Simulation summary

[LDA+U] UNI (space group P4/nmm): V/N = 23.6 Å^3/atom; vs expt.: volume = 24.43 Å³/atom (diffraction)
[PBEsol+DMFT] LaTiPt2Zn (space group I-4m2, no. 119), +0.75% biaxial strain parallel to (100): maximum dynamically screened moment of a d shell in the paramagnetic state = 0.324 μ_B, largest instantaneous d-electron local moment = 1.645 μ_B, quasiparticle mass enhancement = 1.155
[PBEsol] TiCu3S4 (space group I-42m): c33 = 107.4 GPa, c44 = 14.94 GPa, ν_VRH = 0.444, longitudinal wave speed c_L in a polycrystal = 4.983 km s⁻¹, polycrystalline transverse sound velocity = 1.580 km s⁻¹, Debye temperature (elastic) = 204.9 K
[PBEsol] MoNi3 (space group P6_3/mmc, no. 194): c33 = 454.7 GPa, c44 = 83.02 GPa, ν_VRH = 0.323, longitudinal wave speed c_L in a polycrystal = 6.306 km s⁻¹, polycrystalline transverse sound velocity = 3.224 km s⁻¹, Debye temperature (elastic) = 476.7 K
[SevenNet-0 (machine-learned potential)] Ge3Si2C (space group P3m1, no. 156) (remark: without LO-TO splitting): top zone-centre optical mode = 677 cm⁻¹
[PBEsol] HfNbP2 (space group R3m, no. 160): Debye temperature (elastic) = 411.1 K
[EV93] Be4Si3CN8 (space group C2, no. 5), uniaxially strained by -2.4% along [001]: average electronic part of the relative permittivity = 4.431, isotropically averaged refractive index n(λ → ∞) = 2.105
[r2SCAN] MoSi (space group P2_13, no. 198): mass per unit volume = 7.186 g/cm3, mean nearest-neighbour distance = 2.428 Å, lattice parameter a = 4.858 Å, average of the 13 shortest interatomic distances from the Mo site = 2.780 Å
[LDA] ZrAuCl6 (space group P-1) (remark: doubtful: it includes the strain energy of another functional's geometry): ΔE_f = -1.33 eV/atom
[r2SCAN] MgZn2O3 (space group Imm2, no. 44): lattice parameter a = 3.234 Å, lattice parameter b = 9.673 Å, lattice constant c = 4.540 Å, mass per unit volume = 4.750 g/cm3, mean nearest-neighbour distance = 1.966 Å, smallest separation between any zinc atom and another atom = 1.977 Å
[PBEsol+SOC] AlV3O6 (space group R3, no. 146) (remark: not the ground state): magnetization M = 0.60 Bohr magnetons per atom
[HSE06] LaAsO4 (space group I41/a): theoretical lowest direct band-gap energy E_dir = 6.352 eV
[HSE06] MgCdIn (space group F-43m, no. 216): theoretical band gap = 0.00 eV
[MACE-MPA-0 (machine-learned potential)] Nb5Ga (space group P2/m), -1.5% uniaxial strain along [100]: lowest Γ-point phonon frequency excluding acoustic modes (imaginary reported as negative) = 94.63 cm⁻¹
[PBEsol] In2Al5As4Bi3 (space group R3m), on the lattice of In2Al5As4Sb3: average DOS within approximately ±0.4 eV of the Fermi level = 0.098 states/eV per atom
[M06] TlPS3 (space group Immm, no. 71): theoretical band gap = 3.45 eV
[RPA@r2SCAN] PdB4 (space group R-3m): ΔE_f = 0.12 eV/atom
[SevenNet-l3i5 (machine-learned potential)] TiAs (space group P63/mmc), +4.5% uniaxial strain along [11-20]: V/N = 17.7 Å^3/atom
[r2SCAN+D3(BJ)] F (fluorine) (space group C2/m, no. 12), 3 GPa (remark: doubtful): V/N = 11.6 Å^3/atom
[LDA] RbNaTeBr6 (space group P312, no. 149) (remark: doubtful: it relaxed to a cell whose proportions differ from the given one's by over 8%): V/N = 34.8 Å^3/atom
[HSE06] TaNi5 (space group Cmmm): V/N = 11.5 Å^3/atom
[PET-OMat-S (machine-learned potential)] LaAgBi2 (space group P4/nmm, no. 129): c44 = 28.86 GPa, ν_VRH = 0.278, longitudinal wave speed c_L in a polycrystal = 2.979 km s⁻¹, polycrystalline transverse sound velocity = 1.651 km s⁻¹, Debye temperature (elastic) = 178.8 K
[r2SCAN] Rb2Cd2F4BrCl (space group I4mm, no. 107): V/N = 23.6 Å^3/atom
[PBEsol] MgCd2Zn3S6 (space group P3m1, no. 156): average electron effective mass = 0.17 m_0